Simulation summary

Ta2Nb2CN (#164), at the lattice parameters of Ta2Mo2CN | HSE | calculated VBM–CBM gap 0.00 eV
Al4As3Sb (#25), -0.5% (001) biaxial strain | LDA | calculated smallest valence-to-conduction band gap at the same k-point 0.782 eV
m-GaTe, [010] axis strained uniaxially by +4.5% | PET-OMat-S+D3(BJ) (machine-learned potential) | E_strained − E_unstrained 10.14 meV atom⁻¹ | uniaxial stress σ (positive in tension) 2.354 GPa
BaSrMg4 (#216) | HSE (remark: doubtful: it includes the strain energy of another functional's geometry) | formation energy per atom -0.10 eV per atom
phenacite-type Ge3N4, P = 10 GPa | r²SCAN+D3(BJ)-ATM (remark: without LO-TO splitting) | top zone-centre optical mode 976 cm^-1; vs experiment: Ge3N4 (Fd-3m) at ambient pressure: highest zone-centre phonon 854 cm⁻¹ (polycrystal, Raman)
Ga8TeSe7 (#156), ε = +1.5% along [11-20], all other strain components zero | HSE06+D3(BJ) | calculated smallest valence-to-conduction band gap at the same k-point 1.374 eV
Ba2Fe2Rh2As3P (#5) | GGA-PBEsol | volume per atom 19.5 A^3/atom
YAu (#63) | r²SCAN+SOC | near-Fermi-level density of states (DOS, window half-width ≈ 0.2 eV) 0.659 states/eV per atom | mean magnitude of the group velocity on the Fermi surface 3.554 10⁵ m/s
Pd2Al3Sn (#224) | PET-OMAD-S (machine-learned potential) | formation energy per atom -0.55 eV per atom
AgNCO (#11), -1% (001) biaxial strain | r²SCAN+D3(BJ) | d_max from N to its first coordination shell 1.198 Å | ε⊥ (normal to the (001) plane) 0.896 %
AgGaSe2 (#115), [110] axis strained uniaxially by +1.6% | evGW0@r²SCAN | calculated VBM–CBM gap 0.84 eV; vs experiment: unstrained AgGaSe2 (I-42d): band gap 1.76 eV (single crystal, 295 K, optical absorption edge)
Ag2ZnSnS4 (#121) | optB86b-vdW | calculated VBM–CBM gap 0.16 eV
In2PTe (P4/mmm) | SCAN | volume per atom 25.2 A^3/atom
BeMg2CdTe4 (#8) | GGA-PBEsol | mean clamped-ion dielectric constant 6.824 | polarization-averaged long-wavelength refractive index 2.612
Zn2Ga2O5 (#160) | HSE | calculated smallest valence-to-conduction band gap at the same k-point 3.001 eV
Cu2CdSiS2Te2 (#5) | GGA-PBEsol | formation energy per atom -0.31 eV per atom
SrVF6 (R-3m), +2% biaxial strain in the (11-20) plane | HSE | highest spin moment of any atom 0.827 Bohr magnetons | E_strained − E_unstrained -1.343 meV atom⁻¹ | mean in-plane normal stress in the tension-positive convention 0.220 GPa
CuZn2BS4 (#82) | HSEsol | elastic constant C33 139.2 GPa | elastic constant C44 63.36 GPa | ω_max(Γ) of the simulation cell 665.9 cm^-1 | Hill-averaged Poisson ratio 0.293 | isotropic aggregate VP 6.239 km s⁻¹ | vt (polycrystal) 3.377 km s⁻¹
AlBiSbInO6 (#146), P = 2 GPa | evGW@r²SCAN | calculated smallest valence-to-conduction band gap at the same k-point 4.722 eV
ZnCd2C3N6 (#12) | PET-OMat-S (machine-learned potential) | volume per atom 12.8 A^3/atom
ReMo2Mn (#216) | GGA-PBEsol (remark: not the ground state) | Debye characteristic temperature from elastic data 374.1 K
GaPSiS (#156) | r²SCAN+D3(BJ) | formation energy per atom -0.48 eV per atom
InAl2P2Sb (P3m1) | LDA | formation energy per atom -0.26 eV per atom
MgZn2O3 (#119), +2% biaxial strain parallel to (001), zero out-of-plane strain | RS-DDH | calculated VBM–CBM gap 3.61 eV; vs experiment: MgZn2O3 (alloy, P63mc): band gap 3.99 eV (film, optical transmission)